Computed values

formula; space group; case; functional; remark; result; measured
Mg3Cd2ZnTe6 (magnesium cadmium zinc telluride); P-4m2, no. 115; -; r2SCAN meta-GGA; without LO-TO splitting; ω_max(Γ) 287 cm-1; -
Cd2HgZnS4 (cadmium mercury zinc sulfide); P-4m2, no. 115; -; DFT-LDA; -; average electron effective mass 0.08 m_0; -
MgPb4Te4Se; C2/m, no. 12; -; PET-OMAD-S (machine-learned potential); -; bulk elastic modulus 43 GPa; -
SrCuGe (strontium copper germanide); P63/mmc, no. 194; -; r2SCAN+D3(BJ)-ATM; -; average DOS within approximately ±0.2 eV of the Fermi level 0.733 states/eV per atom; -
ScCo3B2 (scandium cobalt boride); P6/mmm, no. 191; -; HSE06 hybrid DFT; -; softest optical mode frequency at q = 0 (negative if unstable) 148.9 cm-1; -
rock salt InAs; -; +2% biaxial (001) strain at constant perpendicular cell length; DFT (PBEsol); -; "average DOS within approximately ±0.2 eV of the Fermi level 0.597 states/eV per atom; average Fermi velocity 8.171 10⁵ m/s; E_strain 9.795 meV per atom; mean biaxial stress (tension positive) 3.197 GPa"; -
RuPtCuAl3 intermetallic; Amm2, no. 38; -; r2SCAN meta-GGA; -; "unit-cell parameter a 3.980 angstrom; lattice constant b 4.021 angstrom; cell parameter along the c axis 10.39 angstrom; calculated density 8.802 g/cm³; mean nearest-neighbour distance 2.493 angstrom"; -
HgZnSTe; I212121, no. 24; -; DFT-LDA; doubtful: the gap is so narrow that the bands may be inverted; direction-averaged hole mass m_h (harmonic mean) 0.083 m_0; -
Ga6PAs5; C222, no. 21; -; B1WC; -; calculated minimum direct energy gap 1.448 eV; -
Hf6NiSb2 (hafnium nickel antimonide); P-62m, no. 189; -; HSE06 hybrid DFT; -; average DOS within approximately ±0.2 eV of the Fermi level 0.419 states/eV per atom; -
SiS2; P3221, no. 154; under 4.5 GPa pressure; r2SCAN+D3(BJ)-ATM; -; mean atomic volume 19 Å³ per atom; SiS2 (I-42d) at ambient pressure: volume 21.34 Å³/atom (diffraction)
Ni3ZnSi2 (nickel zinc silicide); P6/mmm, no. 191; -; r2SCAN meta-GGA; -; room-temperature resistivity 15 μΩ·cm; -
WTaAl10 intermetallic; P312, no. 149; -; PET-OMat-S (machine-learned potential); -; "G_H 89.97 GPa; E_VRH 212.9 GPa; elastic constant C11 211.8 GPa; elastic constant C12 46.29 GPa; elastic constant C13 64.44 GPa; elastic constant C33 238.7 GPa"; -
Pb4Cd2S3Se3; C2/m; -; M06-HF; -; calculated bandgap energy 5.6 eV; -
VSn intermetallic; R-3m, no. 166; -; WC; -; "average DOS within approximately ±0.2 eV of the Fermi level 1.291 states/eV per atom; average Fermi velocity 2.823 10⁵ m/s"; -
VNiPt2; P4/mmm; -; r2SCAN meta-GGA; -; "calculated density 15.23 g/cm³; mean nearest-neighbour distance 2.663 angstrom; unit-cell parameter a 3.845 angstrom; cell parameter along the c axis 3.685 angstrom; ⟨d_NN⟩ (Ni site, 12-fold coordination) 2.682 angstrom"; -